Relaxed structures from a DFT study of interstitial Ar in Te (P3121)

They can include metastable forms and reference structures, such as a clean host or a free molecule. Learned potentials proposed many of the starting structures, and made any amorphous part.

A periodic cell (ArTe117), relaxed in r2SCAN+rVV10:
118
Lattice="11.1806 11.6192 5.9455 -11.1806 11.6192 -5.9455 -6.7084 11.6192 11.8911" pbc="T T T"
Te -9.967 11.612 -3.942
Te -5.146 8.821 -1.954
Te -9.622 16.487 -2.012
Te -7.339 12.685 -1.937
Te -5.078 16.533 -1.922
Te -7.493 18.33 -0.077
Te -0.684 6.644 0.028
Te -5.093 6.717 0.009
Te -2.882 10.592 0.035
Te -9.559 14.438 -0.003
Te -5.088 14.432 0.02
Te -0.599 14.422 -0.012
Te -11.876 18.268 -0.034
Te -0.563 22.192 0.04
Te -7.31 10.635 0.07
Te -2.717 18.348 0.096
Te 3.417 11.599 1.938
Te -12.225 15.445 1.928
Te 1.253 15.393 1.929
Te -10.115 19.332 1.946
Te -0.672 19.282 1.897
Te -5.942 19.412 1.937
Te -1.1 3.807 1.953
Te 3.416 3.872 1.991
Te -3.288 7.735 1.99
Te 1.131 7.701 1.957
Te -1.025 11.585 1.982
Te -7.766 15.445 1.974
Te -3.24 15.381 1.99
Te -14.444 19.324 1.975
Te 3.566 19.338 1.984
Te -3.348 23.223 1.996
Te -5.493 11.631 2.054
Te -2.884 4.87 3.922
Te -0.632 8.752 3.946
Te 3.793 8.81 3.906
Te 1.633 12.653 3.927
Te -9.619 16.453 3.934
Te 3.884 16.523 3.941
Te -7.797 20.461 3.947
Te -5.116 24.374 3.942
Te -5.03 8.785 4
Te -2.78 12.607 3.984
Te 6.071 12.63 3.959
Te -5.059 16.208 3.961
Te -0.44 16.5 3.952
Te -11.872 20.4 3.958
Te -2.18 20.393 3.96
Te 1.788 20.395 3.974
Te -0.593 24.26 3.974
Te -7.255 12.63 4.055
Ar -4.943 19.32 4.932
Te 1.599 10.58 5.935
Te 3.847 14.449 5.933
Te 8.29 14.4 5.925
Te -11.84 18.31 5.933
Te -7.341 26.105 5.948
Te -2.864 26.056 5.915
Te -7.268 10.544 6.037
Te -2.807 10.543 5.979
Te 6.045 10.568 5.968
Te -5.039 14.283 6.017
Te -9.582 14.393 5.955
Te -0.55 14.439 5.961
Te -7.799 18.28 5.964
Te -2.171 18.326 5.987
Te 1.816 18.363 5.997
Te -14 22.221 5.965
Te -0.445 22.229 5.997
Te -9.626 22.255 5.973
Te -5.109 22.429 5.983
Te 3.35 11.624 7.934
Te -7.814 15.45 7.929
Te -3.28 15.473 7.943
Te 1.227 15.48 7.948
Te 5.633 15.496 7.904
Te -7.796 23.257 7.95
Te -3.271 23.286 7.934
Te -5.542 27.105 7.933
Te -5.499 11.578 8.025
Te -1.036 11.611 7.952
Te -5.921 19.286 7.962
Te -10.089 19.363 7.952
Te 3.582 19.41 7.99
Te -12.242 23.257 7.973
Te 1.264 23.304 8.02
Te -10.001 27.134 7.969
Te -0.684 19.434 8.059
Te -2.82 12.68 9.93
Te 1.584 12.711 9.919
Te -9.601 16.5 9.902
Te -5.09 16.513 9.895
Te -0.548 16.544 9.934
Te 3.873 16.556 9.909
Te -2.737 20.365 9.852
Te -9.585 24.275 9.932
Te -5.091 24.282 9.902
Te -0.613 24.271 9.934
Te -2.817 28.118 9.871
Te -7.306 28.15 9.924
Te -5.017 31.987 9.934
Te -7.327 12.651 9.953
Te -7.474 20.386 9.973
Te 1.786 20.458 9.988
Te -5.054 14.457 11.897
Te -0.605 14.477 11.926
Te -2.812 18.342 11.867
Te 1.689 18.348 11.946
Te 6.106 18.301 11.908
Te -5.079 22.18 11.854
Te -0.596 22.176 11.905
Te -2.806 26.045 11.866
Te -4.913 29.871 11.873
Te -1.071 19.364 13.879
Te 3.457 19.353 13.946
Te 1.171 23.202 13.896
Te -1.046 27.078 13.851
Te 1.654 20.369 15.93

A periodic cell (ArTe54), relaxed in r2SCAN+rVV10 with forces of up to 0.11 eV/Å left:
55
Lattice="-13.4167 0 0 -6.7084 -11.6192 0 -6.7084 3.8731 11.8911" pbc="T T T"
Te -11.598 -4.978 0.015
Te -7.298 -4.929 0.017
Te -9.546 -1.142 0.058
Ar -14.493 -6.367 0.986
Te -14.676 -3.381 1.921
Te -3.292 0.053 1.937
Te -17.044 -8.044 2.007
Te -11.888 -8.024 2.022
Te -7.743 -7.766 1.95
Te -5.551 -3.798 1.994
Te -12.287 -0.053 1.956
Te -9.944 -3.895 2.051
Te -7.755 -0.091 2.059
Te -18.59 -6.783 3.93
Te -9.491 -6.747 3.939
Te -16.366 -2.583 3.947
Te -14.019 1.011 3.918
Te -13.696 -7.024 4.004
Te -11.769 -2.903 3.971
Te -7.303 -2.873 4.01
Te -9.556 0.912 4.003
Te -5.026 1.01 3.966
Te -16.22 -4.856 5.815
Te -18.564 -8.879 5.918
Te -20.709 -5.022 5.939
Te -14.071 -1.092 5.941
Te -13.891 -8.988 5.975
Te -22.941 -8.861 5.96
Te -11.754 -5.039 5.972
Te -18.539 -1.093 6.013
Te -9.573 -1.14 6.05
Te -16.689 -7.663 7.732
Te -18.822 -3.957 7.846
Te -14.47 -3.854 7.83
Te -12.14 -7.805 7.932
Te -16.704 -0.009 7.949
Te -12.273 -0.011 7.921
Te -21.156 -7.786 7.952
Te -10.032 -3.945 7.986
Te -7.824 0.009 8.004
Te -14.014 -6.691 9.736
Te -9.652 1.415 9.715
Te -18.436 -6.638 9.766
Te -20.513 -3.163 9.847
Te -16.185 -2.8 9.803
Te -22.914 -6.794 9.916
Te -11.819 -2.919 9.894
Te -18.44 0.997 9.928
Te -14.004 1.036 9.891
Te -20.407 -5.364 11.834
Te -16.199 -4.938 11.823
Te -9.821 -0.463 11.763
Te -11.758 2.893 11.809
Te -7.404 2.897 11.819
Te -11.989 -5.114 11.852

A periodic cell (ArTe54, charge -2), relaxed in r2SCAN+rVV10 with forces of up to 0.14 eV/Å left:
55
Lattice="-13.4167 0 0 -6.7084 -11.6192 0 -6.7084 3.8731 11.8911" pbc="T T T"
Te -7.704 -4.957 0.006
Te -13.821 -1.129 0.044
Te -18.479 -8.961 0.057
Te -14.057 -8.93 0.099
Te -15.669 -5.087 0.132
Te -11.737 -5.076 0.075
Te -9.584 -1.161 0.117
Te -3.306 0.109 1.941
Te -16.655 -7.73 2.01
Te -12.156 -7.701 1.989
Te -7.832 -7.704 1.956
Te -5.881 -3.907 1.994
Te -7.634 0.117 2.033
Te -14.11 -3.863 2.082
Te -9.933 -3.792 2.057
Te -12.172 0.119 2.129
Te -16.162 -2.915 3.828
Te -18.548 -6.665 3.913
Te -9.557 -6.597 3.886
Te -7.464 -2.635 3.902
Te -5.003 1.13 3.934
Te -14.109 1.151 3.933
Te -13.89 -6.666 3.966
Te -11.664 -2.693 4.036
Te -9.38 1.182 4.012
Te -18.566 -8.763 5.945
Te -7.514 -5.139 5.898
Te -16.223 -5.001 5.907
Te -18.55 -1.325 5.86
Te -14.204 -1.13 5.894
Te -23.099 -9.014 5.971
Te -13.896 -8.782 6.008
Te -11.684 -4.918 5.974
Te -9.383 -0.874 6.058
Te -19.067 -3.895 7.761
Te -16.752 -0.114 7.843
Te -12.611 0.072 7.834
Te -21.282 -7.756 7.872
Te -16.765 -7.622 7.923
Te -14.451 -3.898 7.899
Te -7.345 0.058 7.907
Te -12.084 -7.696 7.981
Te -9.873 -3.911 7.954
Te -18.551 -6.412 9.798
Te -16.299 -2.79 9.774
Te -14.402 1.185 9.758
Te -22.911 -6.738 9.947
Te -13.89 -6.664 9.886
Te -11.711 -3.057 9.884
Te -20.635 -2.786 9.884
Te -18.341 1.02 9.928
Te -8.834 1.229 9.893
Ar -11.553 0.086 10.842
Te -16.286 -4.906 11.844
Te -11.858 3.16 11.852

A periodic cell (ArTe54), relaxed in HSE06:
55
Lattice="-13.4167 0 0 -6.7084 -11.6192 0 -6.7084 3.8731 11.8911" pbc="T T T"
Te -13.353 -8.767 0.018
Te -9.469 -8.75 0.001
Te -7.309 -4.868 0.038
Te -9.495 -1.235 0.045
Te -11.557 -4.945 0.051
Te -17.122 -7.806 1.914
Te -14.543 -3.833 1.883
Te -12.35 0.015 1.903
Te -3.292 0.014 1.944
Te -7.762 -7.705 2.027
Te -5.511 -3.825 1.996
Te -7.755 -0.041 1.962
Te -11.889 -7.709 2.09
Te -9.949 -3.836 2.101
Te -13.93 -6.821 3.803
Te -18.592 -6.73 3.94
Te -16.21 -2.848 3.88
Te -11.834 -2.816 3.882
Te -14.024 1.023 3.882
Te -9.538 0.967 3.862
Te -4.981 0.995 3.932
Te -9.425 -6.682 4.049
Te -7.184 -2.854 4.008
Te -13.996 -8.809 5.838
Te -16.231 -4.985 5.803
Te -11.966 -4.905 5.833
Te -18.548 -8.822 5.89
Te -18.408 -1.062 5.946
Te -14.043 -1.04 5.899
Te -9.595 -0.991 5.922
Te -22.906 -8.832 5.951
Te -20.6 -4.839 6.036
Te -16.739 -7.764 7.781
Te -12.307 -7.784 7.849
Te -18.619 -3.877 7.845
Te -14.512 -3.906 7.814
Te -10.451 -3.796 7.828
Te -21.166 -7.845 7.929
Te -16.67 -0.009 7.924
Te -12.326 0.005 7.883
Te -7.829 0.043 7.88
Te -14.075 -6.773 9.771
Te -18.343 -6.698 9.817
Te -12.211 -2.79 9.781
Te -9.558 1.165 9.776
Te -22.957 -7.074 9.871
Te -16.136 -2.859 9.853
Te -20.029 -2.785 9.922
Te -18.392 0.935 9.896
Te -13.991 1.016 9.888
Ar -22.794 -3.95 10.795
Te -9.648 -0.788 11.822
Te -7.36 2.829 11.81
Te -11.74 2.886 11.843
Te -12.252 -4.929 11.865

A periodic cell (ArTe54, charge -2), relaxed in HSE06:
55
Lattice="-13.4167 0 0 -6.7084 -11.6192 0 -6.7084 3.8731 11.8911" pbc="T T T"
Te -9.401 -8.606 0.035
Te -12.091 -5.358 0.017
Te -13.98 -1.015 0.037
Te -5.148 -8.705 0.136
Te -7.283 -4.984 0.097
Te -16.213 -4.78 0.08
Te -9.829 -1.42 0.073
Ar -14.945 -8.671 0.236
Te -4.994 -1.26 0.344
Te -12.087 -7.597 1.985
Te -10.192 -3.901 1.975
Te -14.441 -3.76 2.031
Te -7.966 -0.259 1.995
Te -12.269 0.054 2.037
Te -7.738 -7.642 2.105
Te -3.258 0.124 2.057
Te -16.912 -7.574 2.227
Te -5.585 -4.023 2.161
Te -11.763 -10.345 3.844
Te -13.876 -6.637 3.889
Te -9.528 0.963 3.931
Te -9.485 -6.559 4.044
Te -7.373 -2.976 4.008
Te -11.731 -2.829 4.002
Te -16.138 -2.711 3.995
Te -13.966 1.109 3.995
Te -18.553 -6.654 4.17
Te -13.884 -8.752 5.875
Te -7.623 -5.127 5.868
Te -5.3 -1.019 5.934
Te -9.713 -8.925 5.976
Te -18.402 -8.791 6.037
Te -16.073 -4.758 5.986
Te -11.747 -4.848 6.043
Te -13.934 -0.951 6.009
Te -9.484 -0.925 6.011
Te -16.384 -7.837 7.728
Te -19.058 -3.344 7.663
Te -16.909 0.088 7.863
Te -7.665 0.277 7.923
Te -21.435 -7.861 7.973
Te -12.157 -7.695 7.959
Te -9.988 -3.79 8.045
Te -14.369 -3.7 8.002
Te -12.207 0.043 8.019
Te -17.751 -5.972 9.228
Te -20.577 -2.734 9.804
Te -23.191 -6.986 9.919
Te -13.889 -6.702 9.903
Te -16.082 -2.657 9.936
Te -18.567 0.954 9.893
Te -9.434 1.125 9.911
Te -11.7 -2.798 9.994
Te -13.971 0.944 9.98
Te -19.613 -6.983 10.897

A periodic cell (ArTe54), relaxed in DD-RSH-CAM:
55
Lattice="-13.4167 0 0 -6.7084 -11.6192 0 -6.7084 3.8731 11.8911" pbc="T T T"
Te -13.382 -8.801 0.041
Te -11.563 -4.972 0.038
Te -7.314 -4.89 0.027
Te -9.51 -1.251 0.042
Te -17.104 -7.809 1.931
Te -14.523 -3.83 1.89
Te -12.324 0.009 1.906
Te -7.737 -7.711 2.022
Te -5.481 -3.812 1.995
Te -7.729 -0.037 1.972
Te -3.272 0.014 1.953
Te -11.877 -7.714 2.092
Te -9.929 -3.835 2.098
Te -13.928 -6.793 3.821
Te -18.598 -6.706 3.941
Te -16.218 -2.837 3.885
Te -11.841 -2.797 3.88
Te -14.032 1.041 3.879
Te -9.55 0.993 3.864
Te -4.987 1.018 3.938
Te -9.438 -6.656 4.037
Te -7.183 -2.834 4.008
Te -14.005 -8.838 5.844
Te -16.25 -5.012 5.814
Te -11.983 -4.927 5.837
Te -22.919 -8.849 5.946
Te -18.564 -8.842 5.892
Te -18.413 -1.089 5.94
Te -14.06 -1.063 5.897
Te -9.605 -1.025 5.906
Te -20.607 -4.862 6.029
Te -16.722 -7.756 7.786
Te -12.282 -7.786 7.845
Te -14.493 -3.904 7.819
Te -10.433 -3.784 7.799
Te -21.144 -7.839 7.925
Te -18.608 -3.869 7.852
Te -16.653 -0.005 7.926
Te -12.292 0.011 7.878
Te -7.819 0.043 7.873
Te -14.075 -6.755 9.773
Te -18.367 -6.679 9.822
Te -12.21 -2.769 9.759
Te -9.561 1.189 9.781
Te -22.963 -7.066 9.862
Te -20.043 -2.768 9.923
Te -16.141 -2.838 9.851
Te -18.401 0.963 9.897
Te -13.998 1.039 9.88
Ar -22.809 -3.949 10.789
Te -9.666 -0.796 11.833
Te -7.374 2.81 11.815
Te -11.757 2.864 11.846
Te -12.253 -4.955 11.874
Te -16.192 -4.904 11.89

A periodic cell (ArTe54, charge -2), relaxed in DD-RSH-CAM:
55
Lattice="-13.4167 0 0 -6.7084 -11.6192 0 -6.7084 3.8731 11.8911" pbc="T T T"
Te -9.417 -8.632 0.047
Te -12.083 -5.322 0.009
Te -14.001 -1.045 0.032
Te -5.157 -8.742 0.132
Te -7.293 -5.013 0.098
Te -16.231 -4.802 0.071
Te -9.832 -1.431 0.073
Ar -14.922 -8.638 0.234
Te -5.052 -1.304 0.344
Te -12.055 -7.579 2.012
Te -10.149 -3.877 1.982
Te -14.418 -3.755 2.02
Te -7.933 -0.237 2.005
Te -12.25 0.061 2.027
Te -3.262 0.116 2.047
Te -7.702 -7.647 2.107
Te -5.545 -4.012 2.168
Te -16.884 -7.566 2.253
Te -11.79 -10.353 3.852
Te -13.891 -6.627 3.899
Te -9.549 0.983 3.933
Te -9.499 -6.552 4.032
Te -7.367 -2.94 4.016
Te -11.752 -2.802 3.994
Te -16.136 -2.696 3.991
Te -13.986 1.122 3.984
Te -18.561 -6.633 4.18
Te -13.912 -8.808 5.898
Te -7.637 -5.159 5.868
Te -5.309 -1.074 5.928
Te -9.735 -8.974 5.976
Te -11.777 -4.881 6.032
Te -16.092 -4.783 5.986
Te -13.961 -0.98 6.008
Te -9.523 -0.967 5.993
Te -18.425 -8.812 6.051
Te -16.343 -7.832 7.717
Te -19.025 -3.374 7.7
Te -21.406 -7.854 7.95
Te -16.871 0.087 7.874
Te -7.644 0.279 7.9
Te -12.12 -7.682 7.976
Te -9.972 -3.775 8.033
Te -14.339 -3.701 8.004
Te -12.187 0.046 8.018
Te -17.743 -5.974 9.261
Te -20.619 -2.668 9.783
Te -23.191 -6.948 9.893
Te -13.896 -6.672 9.9
Te -16.069 -2.635 9.943
Te -18.576 0.99 9.89
Te -9.436 1.151 9.891
Te -11.704 -2.783 9.991
Te -13.973 0.956 9.983
Te -19.65 -6.989 10.896
